Within PBEsol+SOC, RuCo5 (P-62m, No. 189) is found to have a theoretical bandgap energy of 0.00 eV. HfTi3MoC5 (R3m) was studied in OFR2, where its ΔH_f equals -0.86 eV/atom. C3ClN (P21/m, No. 11) was studied in HSE06+BSE, where its binding energy of the lowest zero-momentum exciton equals 2.948 eV and its first bright exciton energy E_X equals 4.353 eV. Lu2Ni2O7 (Fd-3m) was studied in mBJ, where its electron band mass equals 0.96 m_e. Cd2HfZrN4 (Imma, No. 74) (Imma chemical order, 46% hetero-pairs) was studied in HISS+SOC, where its theoretical bandgap energy equals 2.81 eV. Within DFT (PBEsol), Zr5Mn3 (P4/mmm) is found to have a ΔH_f of -0.04 eV/atom. Mn8O (Fm-3m, No. 225) was studied in DFT-LDA (remark: doubtful: the cell isn't fully relaxed), where its magnetic moment equals 0.10 μB/atom. Within GFN1-xTB (tight binding), ordered In0.4Al0.6P (R3m, No. 160) (+2% equibiaxial strain in (0001)) is found to have an E_strain of 7.219 meV/atom and a mean in-plane normal stress in the tension-positive convention of 2.436 GPa. SrCaAu2Ga2 (P-3m1, No. 164) (-2% [0001] uniaxial strain) was studied in PET-OMAD-S (machine-learned potential), where its volume per atom equals 22.3 Å3/atom. Within PET-MAD-S 1.6 (machine-learned potential), Be2HgZnTeSe3 (Cm, No. 8) (+0.8% equibiaxial strain in (001)) is found to have a volume per atom of 23.1 Å3/atom. Within MACE-MPA-0 (machine-learned potential), ZnLuAlSeTe3 (P1, No. 1) is found to have a VRH shear modulus G of 10.24 GPa, a Young's modulus (Voigt–Reuss–Hill average) of 27.16 GPa, a ν (Hill average) of 0.327, a longitudinal wave speed c_L in a polycrystal of 2.761 km/s, a transverse acoustic velocity v_T in polycrystalline form of 1.400 km/s and an elastic-constant Debye temperature T_D of 145.5 K. RbNiO6I (P312) (at 4.5 GPa) was studied in DFT-LDA, where its direction-averaged hole mass m_h (harmonic mean) equals 3.420 m_e. Within PET-MAD-S 1.6 (machine-learned potential), VAgZn6 (P4/mmm, No. 123) (remark: doubtful: it relaxed to a cell whose proportions differ from the given one's by over 8%) is found to have a lowest ω_opt(Γ) (< 0 if imaginary) of 84.55 cm-1. Within DFT (r2SCAN), BaSrZrMnO6 (F-43m, No. 216) (FM configuration) is found to have a magnetic moment of 0.30 μB/atom. K2AgAuCl5F (Fmm2, No. 42) was studied in DFT (PBEsol), where its ΔH_f equals -1.17 eV/atom. Within DFT (PBE), tetragonal BaFe2As2 (I4/mmm) is found to have a highest spin magnetic moment among all atomic sites of 1.450 Bohr magnetons. When it is measured, the ordered moment is 0.87 μB (for Fe). Within DFT (PBEsol), Ba2GaAgO4 (P4/mmm) is found to have an elastic modulus C33 of 154.2 GPa, an elastic modulus C44 of 19.35 GPa, a ν (Hill average) of 0.335, a longitudinal wave speed c_L in a polycrystal of 4.658 km/s, a transverse acoustic velocity v_T in polycrystalline form of 2.321 km/s and an elastic-constant Debye temperature T_D of 306.8 K. Sn2Te (P63/mmc, No. 194) was studied in DFT (PBEsol), where its theoretical bandgap energy equals 0.00 eV. Within SCAN+rVV10, Sc3PtGa5 (P-62m, No. 189) is found to have a ΔH_f of -0.96 eV/atom. tin ditelluride (P63mc, No. 186) was studied in r2SCAN+rVV10, where its electronic DOS in a window of about ±0.2 eV centered on the Fermi energy equals 0.321 states/eV per atom. CuSnBi (I4mm, No. 107) was studied in BEEF-vdW, where its ΔH_f equals 0.14 eV/atom. CrV2MoN4 (P3m1, No. 156) (P3m1 chemical order, 4% hetero-pairs) was studied in TPSS, where its electronic DOS in a window of about ±0.4 eV centered on the Fermi energy equals 0.441 states/eV per atom. Within hybrid DFT (HSE06), cobalt phosphosulfide (P21/c, No. 14) is found to have a theoretical smallest direct gap of 1.773 eV, a median optical excitation energy of 4.820 eV and a total energy with respect to the Pca21 structure of 2.33 meV/atom. SrAl6Zn4 (P-6m2, No. 187) was studied in MACE-MPA-0 (machine-learned potential), where its volume per atom equals 17.9 Å3/atom. Within DFT (r2SCAN), Na3Mn2BiO6 (C2, No. 5) is found to have a ΔH_f of -1.80 eV/atom. Ti3Fe4Ga (P4/mmm, No. 123) was studied in PET-OMat-S (machine-learned potential), where its elastic modulus C44 equals 79.57 GPa, its ν (Hill average) equals 0.268, its longitudinal wave speed c_L in a polycrystal equals 6.459 km/s, its transverse acoustic velocity v_T in polycrystalline form equals 3.635 km/s and its elastic-constant Debye temperature T_D equals 516.8 K. Within DFT (PBEsol), MnFe2Si (P42/mmc) is found to have a volume per atom of 10.5 Å3/atom. Experimentally, MnFe2Si (Fm-3m) has a volume of 10.92 Å³/atom (diffraction). Within HSE06+BSE, ilmenite lithium niobate (applied [1-100]–[0001] shear of +5.4%) is found to have a binding energy of the lowest zero-momentum exciton of 0.976 eV, a first bright exciton energy E_X of 4.615 eV and a n(589 nm) with excitonic effects of 2.200. In experiments on unstrained LiNbO3 (R3c), the refractive index is 2.29 (at 600 nm). Within DFT-LDA, L21 HfNi2Sn is found to have an elastic modulus C44 of 85.69 GPa, a ν (Hill average) of 0.361, a longitudinal wave speed c_L in a polycrystal of 4.681 km/s, a transverse acoustic velocity v_T in polycrystalline form of 2.183 km/s and an elastic-constant Debye temperature T_D of 300.5 K. Measurements on HfNi2Sn (Fm-3m) find a Debye temperature of 280 K (calorimetric, low-temperature specific heat). Within rVV10, C2H9N11O8 (C2/c, No. 15) (at a pressure of 0.5 GPa) (remark: without LO-TO splitting) is found to have a highest-frequency Γ mode without LO–TO splitting of 3487 cm-1. CdHg3STe3 (Amm2, No. 38) was studied in DFT (PBEsol) (remark: without LO-TO splitting), where its highest-frequency Γ mode without LO–TO splitting equals 220 cm-1. Cu2CdSnSeTe3 (Cm) (-2% uniaxial strain along [100]) was studied in MACE-MPA-0 (machine-learned potential), where its volume per atom equals 29.5 Å3/atom.